Computed values

| compound | symmetry | case | method | remark | result | experiment |
|---|---|---|---|---|---|---|
| Co₂NiSi₆ | #71 | (100) facet, film thickness 3.8 Å | SevenNet-l3i5 (machine-learned potential) | - | specific surface energy 1.55 J m-2 | - |
| Hf₂ZrS₆ | #162 | isolated sheet, thickness of 2 layers | GGA-PBE | - | IP 6.34 eV | - |
| CsCdBr₃ | #194 | Al_{Cd} defect, 1/6 substitution | GGA-PBEsol | - | substitution energy 0.63 eV | - |
| CuAuSn | #139 | V_{Au}⁰ defect, 30-atom supercell | GGA-PBEsol | - | average displacement of first-nearest-neighbor atoms away from the defect site -0.106 Å; maximum host-atom displacement Δr_max 0.258 Å | - |
| CoIr | #123 | - | PET-OMat-S (machine-learned potential) | - | mean atomic volume 12.6 A^3/atom | - |
| HfS₂ | - | isolated sheet | GGA-PBEsol | - | lattice parameter along the a axis 3.590 Å; vertical height h between the lowest and highest atoms 2.890 Å | - |
| Rb₂SbCl₆ | - | thin film exposing the (111) face, thickness t ≈ 12 Å | WC | - | density of states N(E) averaged over approximately EF ± 0.2 eV 0.374 states/eV per atom | - |
| Na₂Au₂PbGe | #8 | (010) facet, film thickness 6.9 Å | GGA-PBE | - | vacuum work function 3.74 eV | - |
| ordered Mg₀.₅Cd₀.₂₅Zn₀.₂₅O | #156 | - | HSE06+D3(BJ) | - | calculated largest gap near EF 2.302 eV; calculated HOMO-LUMO energy gap ΔEHL 2.302 eV | - |
| ordered PdGe₀.₅Si₀.₅ | #4 | (100) facet, film thickness 9.9 Å | GGA-PBE | - | density of states N(E) averaged over approximately EF ± 0.2 eV 0.349 states/eV per atom | - |
| ordered Al₀.₅In₀.₅Sb₀.₈₇₅As₀.₁₂₅ | #42 | - | GGA-PBEsol | - | mean bond length at the Al site for 4-fold coordination 2.661 Å | - |
| AgAu | P4/mmm | (101) surface, 14.1 Å film | GGA-PBE | - | density of states N(E) averaged over approximately EF ± 0.2 eV 0.260 states/eV per atom | - |
| ordered SnSi₁.₅Ge₀.₅C₂ | #160 | - | GGA-PBEsol | - | lattice parameter along the a axis 3.402 Å; lattice parameter c 43.01 Å; density 5.111 g/cm^3; avg. NN distance rNN 2.019 Å; minimum nearest-neighbour distance 1.853 Å | - |
| KO₃Cl phase II | - | - | GGA-PBEsol | - | mean atomic volume 16.3 A^3/atom | KO3Cl (P21/m): volume = 17.05 Å³/atom (diffraction) |
| TaNbC | #156 | - | GGA-PBE | - | elastic modulus C13 130.2 GPa; elastic modulus C33 459.5 GPa; elastic modulus C44 105.6 GPa | - |
| ordered In₀.₅Ga₀.₅Te | #166 | As_{Te} defect, x_As = 7.14% | GGA-PBE | - | density of states N(E) averaged over approximately EF ± 0.4 eV 0.411 states/eV per atom | - |
| FeB-type TiSi | - | (001) facet, film thickness 7.5 Å | WC | - | density of states N(E) averaged over approximately EF ± 0.2 eV 1.058 states/eV per atom | - |
| omega-Ti | - | V_{Ti}⁰ defect (14-fold site), 36-atom supercell, referenced to the pure elements | r²SCAN | doubtful: it includes the strain energy of another functional's geometry | energy of formation 3.44 eV | - |
| β-brass (CuZn) | - | (110) facet, film thickness 14.7 Å | revPBE+D3(BJ) | - | density of states N(E) averaged over approximately EF ± 0.2 eV 0.307 states/eV per atom | - |
| ordered Ga₀.₅Al₀.₅BN₂ | #8 | (010) facet, film thickness 5.7 Å | PBE+D3(BJ) | doubtful: it includes the strain energy of another functional's geometry | specific surface energy 1.53 J m-2 | - |
| CsGeBr₂Cl | #8 | (010) facet, film thickness 8.0 Å | HSE06@PBE | - | CBM depth below vacuum 2.49 eV | - |
| ordered Cs₀.₅K₀.₅AsF₆ | #2 | - | PBE0@PBE | - | calculated largest gap near EF 8.657 eV; calculated HOMO-LUMO energy gap ΔEHL 8.657 eV | - |
| ordered InP₀.₅As₀.₅ | #160 | (11-20) facet, film thickness 6.3 Å | r²SCAN | - | calculated band gap Eg 0.73 eV | - |
| PbMnCl₂I₂ | #10 | - | PBE+D3(BJ) | - | mean interlayer d-spacing 6.403 Å | - |
| NbSi₃C₄ | #160 | - | PET-MAD-S 1.6 (machine-learned potential) | - | G_Hill 127.3 GPa; Young's modulus E in the Hill approximation 316.1 GPa; elastic modulus C11 413.6 GPa; elastic modulus C12 85.10 GPa; elastic modulus C13 92.65 GPa; elastic modulus C33 468.7 GPa | - |
| IrCu6Al | P4/mmm | Ni substituting for Ir, 1 in 4 | LDA (VWN) | - | density of states N(E) averaged over approximately EF ± 0.4 eV 0.372 states/eV per atom | - |
| SnSe₂O₆ | #14 | - | GGA-PBEsol | - | formation energy from the elements -1.13 eV/atom | - |
| SnPtS₂Se₂ | #12 | isolated sheet, thickness of 2 layers | vdW-DF2 | - | CBM depth below vacuum 5.40 eV | - |
| AlP | #44 | P_{Al}⁰ defect, (110) biaxial strain ε = -1%, 32-atom cell, Al-rich limit | PBEsol+D3(BJ) | doubtful: it includes the strain energy of another functional's geometry | energy of formation 3.85 eV | - |
| Re₂Al | #139 | Ti_{Re} defect, 1/18 substitution | SevenNet-l3i5 (machine-learned potential) | - | substitution energy -0.71 eV | - |
| 6H-SiC | #186 | Si_{C}⁰ defect (site 2 of 3), C-rich limit, 48-atom supercell | GGA-PBEsol | - | energy of formation 5.17 eV | - |
| Fe₃Ni₂ | #12 | (100) facet, film thickness 17.0 Å | AM05 | doubtful: it includes the strain energy of another functional's geometry | specific surface energy 2.88 J m-2 | - |